Q: What does GAM give for OsCsF6 (space group R-3, #148) (uniaxial [1-100] strain of +1.5%)?
A: The net moment is 0.38 μB per atom.

Task: estimate the r2SCAN meta-GGA result for Al4GaAs4Sb (space group I-4m2, #119).
Answer: volume 24.1 Å³ per atom

Q: What does r2SCAN+SOC give for Y3N2 (space group R-3m, #166) (remark: doubtful: it includes the strain energy of another functional's geometry)?
A: The energy of formation is -1.53 eV per atom.

Task: estimate the PBEsol+DMFT result for Ti2HfTe6 (space group P-31m, #162).
Answer: largest lasting moment of a d shell in the paramagnet 0.124 μB, largest instantaneous moment of a d shell 1.532 μB and mass enhancement of the quasiparticles 1.129

Q: What does WC give for BiPb2Au2Sb (space group P-4m2, #115) (remark: doubtful: it includes the strain energy of another functional's geometry)?
A: The energy of mixing from AuPbSb and AuPbBi in the F-43m structure is 0.459 meV/atom.

Q: What does DFT (PBEsol) give for W3GeO8 (space group Immm, #71)?
A: The transverse speed of sound in a polycrystal is 3.225 km/s and the elastic Debye temperature is 488.5 K.

Q: What does r2SCAN meta-GGA give for CuRh (space group P4mm, #99) (at the lattice parameters of PtCu)?
A: The resistivity at 300 K is 23.4 μΩ cm.

Task: estimate the DFT (PBEsol) result for Mg2HgBeTe4 (space group R3m, #160).
Answer: hole mass (harmonic mean over directions) 0.220 m_e, shear modulus (Hill average) 13.93 GPa, Young's modulus (Hill average) 37.54 GPa, elastic constant C11 59.41 GPa and elastic constant C12 28.24 GPa

Task: estimate the DFT (PBEsol) result for AlIn3N4 (space group Pm, #6).
Answer: volume 14.1 Å³ per atom

Experiment gives VB2 (P6/mmm) a volume of 7.82 Å³/atom (diffraction).
Q: What does OFR2 give for VB2 (space group P63/mmc)?
A: The volume is 8.3 Å³ per atom.

Q: What does r2SCAN meta-GGA give for Al5Mn (space group P-62m, #189) (biaxial ε_∥ = +1.5%, (0001) plane) (remark: doubtful)?
A: The energy relative to the unstrained cell is 5.685 meV/atom.

Task: estimate the r2SCAN+rVV10 result for Ta2WSnS8 (space group P3m1).
Answer: energy of formation -0.90 eV per atom